Calculated properties

GFN1-xTB (tight binding) gives spinel LiTi2O4 (space group Fd-3m) a volume of 8.0 Å³/atom. As measured, LiTi2O4 (Fd-3m) has a volume of 10.55 Å³/atom (diffraction).
PBEsol predicts that ZrNb (space group Cmmm) has a volume of 19.4 Å³/atom.
PBEsol predicts that zirconium thallium carbide MAX phase ((11-20) biaxial strain, ε = -3%) has a volume of 17.2 Å³/atom.
PBE+D3(BJ) predicts that NbWMoS6 (space group Cm) ((010) biaxial strain, ε = -3%) has a volume of 16.6 Å³/atom.
PBEsol gives ZrSnSi8C10 (space group R3m) a volume of 11.4 Å³/atom.
PBE+U gives Ba3FeIr2O9 (space group P6_3/mmc) a volume of 13.8 Å³/atom.
PET-OMat-S (machine-learned potential) predicts that ordered MgScAl0.5Ga0.5O4 (space group Pm) (+0.8% axial strain in the [100] direction) has a volume of 11.4 Å³/atom.
rigid-ion Morse (force field) predicts that ordered Ba0.5Sr0.5TiO3 (space group P4/mmm) (-0.8% axial strain in the [110] direction) has a volume of 12.4 Å³/atom.